First-principles data

With MACE-MPA-0 (machine-learned potential), we obtain for Ca2Sn3 (Immm) an incompressibility of 36 GPa.
Calculations on ZrNbCGe (P-3m1) with r²SCAN yield an a of 3.298 Å, a cell parameter along the c axis of 13.10 Å, a crystallographic density Dx of 7.233 g/cm^3 and a mean NN distance of 2.384 Å.
Calculations on SrMgO2 (P3121) with r²SCAN yield an enthalpy of formation of -2.85 eV per atom.
With GFN1-xTB (tight binding), we obtain for Si (P21/m) a volume of 22.6 A^3/atom. As measured, Si (Fd-3m) has a volume of 20.02 Å³/atom (298 K, diffraction).
With rVV10, we obtain for Sn2OBr2 (C2/m) an enthalpy of formation of -1.19 eV per atom.
Calculations on Sr2CdPAs (P21/m) with r²SCAN yield a me* of 0.36 m₀.
Calculations on Al4PAs2Sb (P-42m) with PBEsol+D3 (remark: doubtful: it includes the strain energy of another functional's geometry) yield an enthalpy of formation of -0.34 eV per atom.
Calculations on TaMo5 (Cmmm) with GGA-PBEsol yield a dimensionless electron–phonon coupling λel-ph of 0.298 and a mean free path le of conduction electrons at room temperature of 15.02 nm.
Calculations on MgLaIr2Ge2 (P-3m1) with SevenNet-l3i5 (machine-learned potential) yield a volume of 18.7 A^3/atom.
With HSE, we obtain for In2Ga5AlP8 (P3m1) a theoretical E_gap of 1.57 eV.
With GGA-PBEsol, we obtain for AgAl (P213) a near-Fermi-level density of states (DOS, window half-width ≈ 0.2 eV) of 0.214 states/eV per atom.
Calculations on HfAuGa (F-43m) with LDA (VWN) yield a theoretical direct band gap of 0.835 eV.